DFT results

- B1 NaF, P = 3 GPa: GW (G₀W₀@PBE) theoretical direct band gap 11.27 eV; vs lab value: NaF (Fm-3m) at ambient pressure: band gap = 11.5 eV (approximate)
- t-Se: PBE+D3(BJ) theoretical direct band gap 0.503 eV; vs lab value: smallest direct gap = 1.95 eV (at an unstated temperature)
- rhombohedral AlScO3 (space group R3c, rhombohedral): GW (G₀W₀@PBE) theoretical direct band gap 7.391 eV
- tetragonal SrHCl (space group P4/nmm, tetragonal): GW (G₀W₀@PBE) theoretical direct band gap 6.164 eV
- trigonal AlGa2P2As (space group P3m1, trigonal), +2% [1-100] uniaxial strain, lateral dimensions fixed: DFT-PBEsol theoretical direct band gap 1.204 eV
- ZnV2O6 (space group C2), +2.4% biaxial strain in the (001) plane: DFT (r2SCAN) (remark: doubtful: this method may have relaxed the cell to another structure than the given one) theoretical direct band gap 2.753 eV; vs lab value: unstrained ZnV2O6 (C2/m): smallest direct gap = 2.6 eV (powder, diffuse reflectance)
- InSbSe3 (space group R3m), on the lattice of BiSbSe3: hybrid DFT (HSE06) theoretical direct band gap 0.871 eV; vs lab value: unstrained InSbSe3 (Pnma): band gap = 0.92 eV (optical measurement)
- zinc-blende MgS, under uniaxial strain of +1.5% in the [111] direction: HSE06@PBE theoretical direct band gap 4.379 eV